{"formula": "monoclinic In4PAsSb2", "sg": "No. 6", "xc": "PET-OMat-S (machine-learned potential)", "θ_D from elastic constants [K]": 219.9}
{"formula": "In3PAs2", "sg": "Imm2", "xc": "GFN1-xTB (tight binding)", "θ_D from elastic constants [K]": 201.8}
{"formula": "orthorhombic Cd3SeTe2", "sg": "No. 44", "case": "in the Hg3SeTe2 lattice", "xc": "DFT-PBE", "θ_D from elastic constants [K]": 165.1}
{"formula": "orthorhombic SiGe", "sg": "No. 24", "xc": "PET-OMat-S (machine-learned potential)", "θ_D from elastic constants [K]": 435.6}
{"formula": "6H-silicon carbide", "case": "input structure in space group P63mc", "xc": "MEAM (force field)", "θ_D from elastic constants [K]": 983.0, "experimental value": "Debye temperature 1200 K (6H, 300 K)"}
{"formula": "MgSiO3", "sg": "R3c", "xc": "DFT-PBE", "θ_D from elastic constants [K]": 959.9, "experimental value": "MgSiO3 (enstatite, Pbca): Debye temperature 734 K (298 K, from elastic constants)"}
{"formula": "tetragonal In5P3Sb2", "sg": "No. 119", "xc": "DFT (r2SCAN)", "θ_D from elastic constants [K]": 250.9}
{"formula": "monoclinic Ge3Si3N8", "sg": "No. 9", "xc": "PET-OMAD-S (machine-learned potential)", "θ_D from elastic constants [K]": 729.9}
{"formula": "monoclinic In2AlBSb4", "sg": "No. 8", "xc": "PET-OMAD-S (machine-learned potential)", "θ_D from elastic constants [K]": 225.1}
{"formula": "orthorhombic In5GaN6", "sg": "No. 25", "xc": "DFT-PBE", "remark": "doubtful", "θ_D from elastic constants [K]": 394.0}
{"formula": "TaC", "sg": "P-6m2", "case": "on the lattice of TaN", "xc": "DFT-PBEsol", "θ_D from elastic constants [K]": 509.3, "experimental value": "unstrained TaC (Fm-3m): Debye temperature 573 K (from elastic constants, per gram-atom of alloy)"}
{"formula": "trigonal PtAgSn2", "sg": "No. 164", "xc": "DFT-PBE", "θ_D from elastic constants [K]": 179.8}
{"formula": "δ′-niobium nitride", "sg": "No. 194", "xc": "SevenNet-0 (machine-learned potential)", "θ_D from elastic constants [K]": 623.0, "experimental value": "NbN (hexagonal epsilon-NbN, P63/mmc): Debye temperature 738 K (ceramic, 300 K, from elastic constants, ultrasonic interferometry)"}
{"formula": "trigonal CdMg2SeTe2", "sg": "No. 156", "xc": "DFT-PBEsol", "θ_D from elastic constants [K]": 186.3}
{"formula": "Cd2BeSSe2", "sg": "I-4m2", "xc": "DFT-PBE", "θ_D from elastic constants [K]": 249.5}
{"formula": "orthorhombic SnSiGe2", "sg": "No. 25", "xc": "DFT-PBEsol", "θ_D from elastic constants [K]": 324.9}